First-principles data

BaAu2P4 (barium gold phosphide) in Fddd, at p = 6 GPa by PBEsol → calculated band gap E_g 0.21 eV
stannite Cu2CdSnS4 in I-42m, -0.5% [100] uniaxial strain by HSE06 → calculated direct gap E_g,dir 1.245 eV, strain energy 0.084 meV/atom, σ (uniaxial, tension positive) -0.217 GPa [experiment: unstrained Cu2CdSnS4 (tetragonal, I-42m): band gap = 1.4 eV]
LiZn2GaS4 in I-42m, -2.4% biaxial strain in the (100) plane by HSE06 → calculated band gap E_g 3.76 eV
Ti4CoCu8Al3 in P4/mmm by HSE06 (remark: doubtful: the cells may be in different spin or electronic states, so their differences needn't come from the stated change) → net spin moment 0.36 μ_B/atom
intermetallic CsKCa2Bi2 in P4mm by LDA+SOC (remark: doubtful) → harmonic average of the effective mass of holes over crystal directions 0.754 mₑ
InSb3Se2Te4 in Imm2 by HSE06 → density of states within about 0.2 eV of the Fermi energy 0.381 states/eV per atom
GeGaF5 in C2/c by HSE06 → threshold energy for strong absorption (10 per micrometer) 5.850 eV, reflectance at 589 nm 5.748 %, RI at 589 nm 1.631, optical extinction coefficient at a wavelength of 589 nm 0.000, RI at 193 nm 2.061, optical extinction coefficient at a wavelength of 193 nm 0.776
LuAgMo2O8 in P-3m1 by HSE06 → mean atomic volume 16.9 Å^3/atom
intermetallic TiFePt2 in I4/mmm by EAM (force field) → mean atomic volume 14.4 Å^3/atom
InGaSTe in Ima2 by PBEsol (remark: without LO-TO splitting) → highest-frequency Γ mode without LO–TO splitting 297 1/cm
Cs2MnBr4 (cesium manganese bromide) in I4/mmm by r2SCAN (remark: not the ground state) → harmonic average of the effective mass of holes over crystal directions 0.553 mₑ, G_H 7.09 GPa, polycrystalline Young's modulus (Hill) 18.73 GPa, second-order elastic constant C11 32.37 GPa, second-order elastic constant C12 9.37 GPa, second-order elastic constant C13 10.37 GPa
intermetallic Ti6RhCu in I4/mmm by PET-MAD-S 1.6 (machine-learned potential) → mean atomic volume 15.8 Å^3/atom
monoclinic AlNbO4, +1.5% [010] uniaxial strain by GW (G0W0@HSE06) → calculated band gap E_g 6.13 eV
M'-ErTaO4 by PBEsol → mass per unit volume 9.481 g cm⁻³, ⟨d_NN⟩ 1.978 Å, a-axis lattice constant 5.087 Å, b lattice parameter 5.415 Å, length of lattice vector c 5.277 Å, conventional unit-cell parameter β 96.73 deg [experiment: a = 5.099 Å (300 K, synchrotron powder XRD, on the paper's own axes)]
ZnSn2O3 (zinc tin oxide) in P4mm by rev-vdW-DF2 → mass per unit volume 5.536 g cm⁻³, ⟨d_NN⟩ 2.129 Å, a-axis lattice constant 3.873 Å, length of lattice vector c 14.03 Å, average of the 4 shortest interatomic distances from the Zn site 2.011 Å
RbLiMoO4 (rubidium lithium molybdenum oxide) in P31c by PBEsol (remark: doubtful) → harmonic average of the effective mass of holes over crystal directions 3.659 mₑ
intermetallic IrPtCu2Al2 in Fmm2 by vdW-DF-C09 → density of states within about 0.2 eV of the Fermi energy 0.493 states/eV per atom
TaNb2Cu2Al7 in Cm by SCAN (remark: doubtful: it includes the strain energy of another functional's geometry) → formation energy from the elements -0.27 eV/atom
Ga4AlP5 (gallium aluminum phosphide) in I-4m2, at p = 6 GPa by mBJ (remark: doubtful) → RI at 193 nm 2.107
Zr2PtS6 in C2/m, at 6 GPa by HSE06+D3(BJ) → mean atomic volume 18.0 Å^3/atom
Pb4MnSe2Te3 in I4mm by HSE06 (remark: not the ground state) → largest local magnetic moment (spin contribution) 4.657 μ_B
HfPbO4 (hafnium lead oxide) in Cmmm by HSE06 → mass per unit volume 9.506 g cm⁻³, ⟨d_NN⟩ 2.091 Å, a-axis lattice constant 6.925 Å, b lattice parameter 6.946 Å, length of lattice vector c 3.266 Å, average of the 6 shortest interatomic distances from the Pb site 2.155 Å
ZrTaCSn in P3m1 by PET-MAD-S 1.6 (machine-learned potential) → mean atomic volume 16.8 Å^3/atom
hexagonal TaSi2, ε_biax = -1.5% in the (0001) plane by CHGNet 0.3.0 (machine-learned potential) → strain energy 5.230 meV/atom, direction-averaged in-plane stress σ_ip (positive for tension) -3.484 GPa
Al4P3Bi in I-42m by r2SCAN → K_0 76 GPa
TaNbAs2 (tantalum niobium arsenide) in Imm2 by PET-OMat-S (machine-learned potential) → K_0 168 GPa
Pb3GeS2Se2 in Cmmm by LDA (remark: doubtful: the gap is so narrow that the bands may be crossed or inverted) → calculated band gap E_g 0.02 eV
C46H44N6Se2 in P-1 by r2SCAN+D3(BJ) (remark: doubtful) → conduction-band effective mass 3.14 mₑ
AlGa3O6 (aluminum gallium oxide) in R3, ε_biax = +3% in the (0001) plane by LDA → calculated band gap E_g 2.77 eV [experiment: Al0.5Ga1.5O3 (alloy, monoclinic beta, C2/m): band gap = 5.15 eV (film, XPS energy loss onset)]
intermetallic NbCu7 in Fm-3m, ε_biax = -1.6% in the (001) plane by PBEsol → ⟨d_NN⟩ 2.558 Å, minimum distance from Cu to its nearest neighbors 2.558 Å, longest Cu–neighbour distance in the first coordination sphere 2.609 Å
RbNaLiNiO2 in I-4m2 by r2SCAN → lowest Γ-point phonon frequency excluding acoustic modes (imaginary reported as negative) -510.9 1/cm
InGa3P2Sb2 in Cmm2, -1.5% [100] uniaxial strain by r2SCAN → a-axis lattice constant 8.184 Å, b lattice parameter 8.366 Å, length of lattice vector c 5.959 Å, mass per unit volume 5.124 g cm⁻³, ⟨d_NN⟩ 2.492 Å, minimum distance from Sb to its nearest neighbors 2.613 Å